r2SCAN gives ZrNiRuAl [F4̄3m] an average volume per atom of 14.8 Å^3/atom. r²SCAN+U gives K₃FeIn₂O₆ [C2/m] an average volume per atom of 13.8 Å^3/atom. r²SCAN+rVV10 gives BaSnBi₂ [Cmcm] an average volume per atom of 34.5 Å^3/atom. r2SCAN gives Ce₂Ni₂₁B₆ [Fm3̄m] an average volume per atom of 10.3 Å^3/atom. Experiment gives it a volume of 10.50 Å³/atom (diffraction). r2SCAN gives SrCuUS₄ [P2₁/m] an average volume per atom of 21.6 Å^3/atom. r2SCAN gives CoPt₉Zn₂ [P4/mmm] an average volume per atom of 14.7 Å^3/atom. r2SCAN gives Ce4Y11S22 [C2/m] an average volume per atom of 24.1 Å^3/atom. r2SCAN gives Zr₂Fe₂Al [Cmmm] an average volume per atom of 17.1 Å^3/atom. r2SCAN predicts that Sc₃HfAu₄ [R3̄m] has an average volume per atom of 19.4 Å^3/atom. r2SCAN gives Ta₅Ni₄As₄ [I4/m] an average volume per atom of 14.3 Å^3/atom. r2SCAN gives NaBa2ReN4 [P21/m] an average volume per atom of 18.3 Å^3/atom. r²SCAN+U predicts that SrEuNiWO₆ [F4̄3m] has an average volume per atom of 12.3 Å^3/atom.